First-principles data

ordered CsLaTe0.5S1.5 (No. 156) by r2SCAN+rVV10 -> cell volume per atom 34.5 Å^3/atom
ZrNbZn17 (R3m) by DFT (r2SCAN) -> cell volume per atom 14.5 Å^3/atom
ordered Sr0.25Ca0.75Au (No. 123) by DFT (r2SCAN) -> cell volume per atom 24.5 Å^3/atom
La4BiNSe2 (No. 63) by r2SCAN+rVV10 -> cell volume per atom 29.0 Å^3/atom
Fe3Co2Ir (No. 65) by DFT (r2SCAN) -> cell volume per atom 12.2 Å^3/atom
Ca6PtP2 (No. 189) by r2SCAN+rVV10 -> cell volume per atom 25.3 Å^3/atom
Cs2AgCdCl5 (No. 36) by r2SCAN+rVV10 -> cell volume per atom 30.8 Å^3/atom
FeBr2 (No. 72) by r2SCAN+U+rVV10 -> cell volume per atom 29.2 Å^3/atom; vs measured: FeBr2 (P-3m1): volume 25.63 Å³/atom (293 K, diffraction)
RbScGeTe3 (No. 11) by r2SCAN+rVV10 -> cell volume per atom 34.0 Å^3/atom
BaMnAlF7 (No. 15) by r2SCAN+U -> cell volume per atom 12.9 Å^3/atom
LaBC (P212121) by DFT (r2SCAN) -> cell volume per atom 15.7 Å^3/atom
Heusler Ni2MnIn by DFT (r2SCAN) -> cell volume per atom 13.7 Å^3/atom; vs measured: volume 14.01 Å³/atom (diffraction)
hexagonal FeScO3 by r2SCAN+U -> cell volume per atom 11.1 Å^3/atom
PtZnGe (No. 129) by DFT (r2SCAN) -> cell volume per atom 15.7 Å^3/atom
Pd15Sn4Bi (P4/mmm) by DFT (r2SCAN) -> cell volume per atom 16.3 Å^3/atom
SrRh2H8 (Cmmm) by DFT (r2SCAN) -> cell volume per atom 8.1 Å^3/atom
Y2Ru5GeSi2 (No. 127) by DFT (r2SCAN) -> cell volume per atom 15.7 Å^3/atom
Sr5Pa3O12 (No. 189) by DFT (r2SCAN) -> cell volume per atom 16.2 Å^3/atom
Na2Tl2Cl7 (No. 12) by r2SCAN+rVV10 -> cell volume per atom 30.5 Å^3/atom
Ba2AgP2 (No. 12) by r2SCAN+rVV10 -> cell volume per atom 27.6 Å^3/atom
Ni4AlSi2 (No. 11) by DFT (r2SCAN) -> cell volume per atom 11.5 Å^3/atom
Sc5Zr4 (No. 139) by DFT (r2SCAN) -> cell volume per atom 24.2 Å^3/atom
ScZr2TaC4 (No. 10) by DFT (r2SCAN) -> cell volume per atom 12.3 Å^3/atom
NaMgInCl6 (No. 163) by r2SCAN+rVV10 -> cell volume per atom 24.0 Å^3/atom
La3SnO (No. 221) by r2SCAN+rVV10 -> cell volume per atom 25.5 Å^3/atom
C32H36N8O2Tl2 (No. 2) by r2SCAN+rVV10 -> cell volume per atom 9.5 Å^3/atom
SrNiCo2F8 (No. 10) by r2SCAN+U -> cell volume per atom 13.1 Å^3/atom
C9H12N4O2S (No. 12) by r2SCAN+rVV10 -> cell volume per atom 9.6 Å^3/atom
RbTl2F8 (C2/m) by DFT (r2SCAN) -> cell volume per atom 14.6 Å^3/atom
LiPb2InI6 (No. 146) by r2SCAN+rVV10 -> cell volume per atom 40.4 Å^3/atom
CsBaSbF6 (No. 143) by DFT (r2SCAN) -> cell volume per atom 18.1 Å^3/atom
Mn3NiP4 (No. 6) by DFT (r2SCAN) -> cell volume per atom 12.2 Å^3/atom